| Formula | Space group | System | Theory | Result | observed |
|---|---|---|---|---|---|
| Th₂PdSi₃ | P6/mmm, No. 191 | - | r2SCAN | net moment 0.00 μB/atom | - |
| ScTeBr | Pmmn, No. 59 | - | r2SCAN+rVV10, averaged at 300 K | mean hole mass 0.40 mₑ | - |
| BaZn₅ | Cmcm, No. 63 | - | r2SCAN | resistivity at 300 K of a square wire 8 nm wide in r2SCAN 39.8 μΩ cm | - |
| Li₇N₂H | R-3m, No. 166 | element: Li, temperature: 600, vacancies: 2 | PET-MAD, by classical dynamics | log10 of Li's tracer diffusion coefficient (or its upper limit) at 600 K with 2% of its sites empty, in dynamics under a universal potential -5.40 cm²/s; log10 of Li's ionic conductivity (or its upper limit) at 600 K with 2% of its sites empty, in dynamics under a universal potential 0.17 S/cm | - |
| Pd₃B | Pnma, No. 62 | - | r2SCAN | density 10.78 g/cm³; energy above competing phases -8 meV/atom; cohesive energy 4.89 eV/atom; states at Fermi level 0.36 per eV per atom | density = 10.925 g/cm³ (X-ray) |
| PtSc6Cl10 | P-1 | - | r2SCAN+rVV10 with independent particles and HSE06's gap | electronic permittivity by independent particles 7.09; spread of the onset of absorption between polarisations 0.16 eV; limiting solar efficiency of a film 30 nm thick 19.8 %; absorption coefficient at 589 nm 16.72 per μm | - |
| KC₂O₃F₃ | Cm, No. 8 | element: O | r2SCAN | mean screening shift of O 1s 3.94 eV | - |
| RbSeO₂F | P3₁, No. 144 | - | GW (G₀W₀@r2SCAN) | theoretical band gap 6.32 eV | - |
| NaLiZn₂Sb₂ | I-42d, No. 122 | - | r2SCAN | density-of-states mass of the electrons 0.65 mₑ; electron mass in the lightest direction 0.14 mₑ; electron mass in the heaviest direction 0.14 mₑ; electrons' distance to the next band at their edge 0.00 eV; density-of-states mass of the holes 0.95 mₑ; hole mass in the lightest direction 0.27 mₑ | - |
| Ca₄PBr₅ | C2/m, No. 12 | - | DD-r2SCANH with spin-orbit coupling | excess of the least direct gap over the band gap by DD-r2SCANH 0.03 eV | - |
| SrPr₄Pt₅ | Cmcm, No. 63 | - | r2SCAN+rVV10 | density 11.02 g/cm³; energy above competing phases 12 meV/atom; states at Fermi level 0.57 per eV per atom | - |
| cinnabar-type HgSe | - | - | r2SCAN+rVV10 | hole mass in the heaviest direction 3.41 mₑ; holes' distance to the next band at their edge 0.16 eV; electrons' least distance to the next band, among the states near their edge 1.88 eV; holes' least distance to the next band, among the states near their edge 0.00 eV | HgSe (zinc blende, F-43m): hole mass = 0.78 m_e (single value) |
| PdPS | P2/c, No. 13 | temperature: 300 | Boltzmann equation in PET-MAD, on a structure that the potential relaxed and DFT didn't | mean lattice thermal conductivity at 300 K by the Boltzmann equation in a learned potential 19.07 W/(m K); lattice thermal conductivity in its best direction at 300 K by the Boltzmann equation in a learned potential 30.08 W/(m K); lattice thermal conductivity in its worst direction at 300 K by the Boltzmann equation in a learned potential 1.46 W/(m K); ratio of the best direction's lattice thermal conductivity to the worst's at 300 K by the Boltzmann equation in a learned potential 20.55; mean lattice thermal conductivity with one isotope of each element at 300 K by the Boltzmann equation in a learned potential 19.75 W/(m K); mean width of the phonons, as a share of their frequency, at 300 K by the Boltzmann equation in a learned potential 0.6 % | - |
| TaNb2O3 | P-62m | - | r2SCAN | density 9.76 g/cm³; energy above competing phases 446 meV/atom; cohesive energy 6.65 eV/atom; states at Fermi level 0.74 per eV per atom | - |
| ScAuSi | P-6m2 | - | r2SCAN | density 8.44 g/cm³; energy above competing phases -56 meV/atom; states at Fermi level 0.12 per eV per atom | - |
| rock-salt MnSe | - | - | HSE06+D3 | net moment 0.00 μB/atom | - |
| O3-NiO₂ | - | - | HSE06 | theoretical band gap 2.56 eV | - |
| Cs₂Bi₂Re₂O₁₁ | P3, No. 143 | - | r2SCAN | energy of formation -1.75 eV/atom | - |
| KCl₃ | Pnma, No. 62 | - | r2SCAN+rVV10 | net moment 0.00 μB/atom | - |
| GaTeI | Pnma | - | HSE06 | theoretical band gap 2.33 eV | - |
| LiMgPt₂Sb₂ | P-4m2, No. 115 | - | r2SCAN | net moment 0.00 μB/atom | - |
| Li₂NH | P2₁/m, No. 11 | - | r2SCAN | density 1.51 g/cm³; energy above competing phases 24 meV/atom; cohesive energy 3.13 eV/atom | Li2NH (anti-fluorite, Fm-3m): density = 1.48 g/cm³ |
| LaOBr | P4/nmm | - | HSE06 | theoretical least direct gap 5.18 eV | optical gap = 5.35 eV (powder, diffuse reflectance edge) |
| RbNa₂Au₃Bi₂ | P-3m1, No. 164 | - | r2SCAN+rVV10 | energy of formation -0.22 eV/atom | - |
| RbFeZnAs₂ | I-4m2, No. 119 | - | r2SCAN | mean electron mass 1.28 m_e | - |
| ErTl₃ | Pm-3m, No. 221 | - | PBEsol, Reuss's bound at 300 K | Reuss bulk modulus at 300 K by PBEsol 53 GPa | - |
| NiAs-type NbS | P63/mmc | - | r2SCAN | volume 15.6 Å³/atom | volume = 15.42 Å³/atom (diffraction) |
| Tl₂Bi | P-62m, No. 189 | - | r2SCAN with the coupling to phonons | Sommerfeld coefficient γ in r2SCAN 5.10 mJ/(mol K²) | - |
| LiCu2 | P-3m1 | - | optB86b-vdW | density 6.13 g/cm³; energy above competing phases 51 meV/atom; states at Fermi level 0.30 per eV per atom | - |
| LiBH₄ | I-4, No. 82 | - | a learned potential, on a structure that the potential relaxed and DFT didn't | volume by a learned potential, on a structure that it relaxed and DFT didn't 8.21 Å³ per atom; formation energy by a learned potential, on a structure that it relaxed and DFT didn't -0.347 eV per atom; energy above rivals by a learned potential, on a structure that it relaxed and DFT didn't 24 meV per atom | LiBH4 (orthorhombic, Pnma): formation enthalpy = -191 kJ/mol |
| Ca3SnS4 | Pmmm | - | a calculation of effective masses (r2SCAN on HSE06's structure, without spin-orbit coupling) | hole mass in the lightest direction 0.128 mₑ; hole mass in the heaviest direction 1.113 mₑ; holes' distance to the next band at their edge 2.31 eV | - |
| InBi | P4/nmm | - | r2SCAN+rVV10 | density 8.79 g/cm³; energy above competing phases 12 meV/atom; cohesive energy 2.61 eV/atom; states at Fermi level 0.19 per eV per atom | - |